Calculated properties

CoHfSi (space group Pnma, no. 62) was studied in r²SCAN, where its calculated bandgap energy equals 0.00 eV.

Within r²SCAN, Os3NiY2 (space group P63/mmc, no. 194) is found to have a calculated bandgap energy of 0.00 eV.

Within r²SCAN+rVV10, alpha-diarsenic tritelluride is found to have a calculated bandgap energy of 0.53 eV. Experiment gives it a band gap of 1.0 eV (298 K).

Within r²SCAN, AlMn4V3 (space group Pmmm, no. 47) is found to have a calculated bandgap energy of 0.00 eV.

NbAgCs2S4 (space group Fddd, no. 70) was studied in HSE06, where its calculated bandgap energy equals 3.17 eV.

AgCdGaTe3 (space group I-42d) was studied in r²SCAN+rVV10, where its calculated bandgap energy equals 0.76 eV.

PdLi2 (space group P6/mmm, no. 191) was studied in r²SCAN, where its calculated bandgap energy equals 0.00 eV.

Si3P4 (space group I-42m, no. 121) was studied in HSE06, where its calculated bandgap energy equals 1.08 eV.

GdLaO2 (space group I41/amd, no. 141) was studied in r²SCAN, where its calculated bandgap energy equals 0.00 eV.

BaSF (space group Cmce, no. 64) was studied in HSE06, where its calculated bandgap energy equals 2.93 eV. Experiment gives BaSF (C2/m) a band gap of 2.7 eV (optical reflectance).

Within G0W0 with spin-orbit coupling, BiSb3S6 (space group P21/m, no. 11) is found to have a calculated bandgap energy of 1.65 eV.

Within r²SCAN, Ti3Te2 (space group I4/mmm, no. 139) is found to have a calculated bandgap energy of 0.00 eV.

Within HSE06, CoC2PO4NH6 (space group P-1, no. 2) is found to have a calculated bandgap energy of 5.11 eV.

dicalcium plumbide (space group Pnma, no. 62) was studied in HSE06, where its calculated bandgap energy equals 0.37 eV. Measurements on it find a band gap of 0.46 eV (temperature dependence of resistivity).

NbMn2S6 (space group C2/m, no. 12) was studied in HSE06, where its calculated bandgap energy equals 0.00 eV.

SnZrO4 (space group P2/c, no. 13) was studied in HSE06, where its calculated bandgap energy equals 5.30 eV.

Within HSE06, Ge7SiTe8 (space group Fm-3m, no. 225) (remark: without spin-orbit coupling) is found to have a calculated bandgap energy of 0.06 eV.

Within DD-r²SCANH with spin-orbit coupling, BeZnGe2N4 (space group Pmn21, no. 31) is found to have a calculated bandgap energy of 4.35 eV.

Rh2BaSi9 (space group C2/c, no. 15) was studied in HSE06, where its calculated bandgap energy equals 0.34 eV.

Within HSEsol, CdMgSeS (space group P3m1, no. 156) is found to have a calculated bandgap energy of 2.35 eV.

Mo2InCuO8 (space group C2/c, no. 15) was studied in HSE06, where its calculated bandgap energy equals 1.19 eV.

LiAl2Te3I (space group Cm) was studied in G0W0 with spin-orbit coupling, where its calculated bandgap energy equals 3.31 eV.

Within HSE06, Pt3HgO6 (space group Cmmm, no. 65) is found to have a calculated bandgap energy of 1.12 eV.

Within HSE06, Cr3BO6 (space group Pnma, no. 62) is found to have a calculated bandgap energy of 4.20 eV.

NdMg2FeO6 (space group Pc) was studied in HSE06 (remark: 4f levels left out), where its calculated bandgap energy equals 2.58 eV.

Within HSE06, K6MgCl8 (space group Fm-3m) is found to have a calculated bandgap energy of 6.26 eV.

Within HSE06, CdLi2O2 (space group P-3m1, no. 164) is found to have a calculated bandgap energy of 3.60 eV.

Within r²SCAN, Sr2GaSn3 (space group P63/mmc) is found to have a calculated bandgap energy of 0.00 eV.

Within HSE06, rock-salt BaTe (space group Fm-3m) is found to have a calculated bandgap energy of 2.30 eV.

Within HSE06, CdAg2SiS4 (space group Pmn21, no. 31) is found to have a calculated bandgap energy of 2.20 eV. In experiments on CdAg2SiS4 (Pmn21), the band gap is 2.56 eV (powder, diffuse reflectance).

Within GW (G0W0 from r²SCAN), In4Sc2O9 (space group P-3c1, no. 165) is found to have a calculated bandgap energy of 4.36 eV.

Within r²SCAN, Zn2SiSe4 (space group I-42m) is found to have a calculated bandgap energy of 2.58 eV.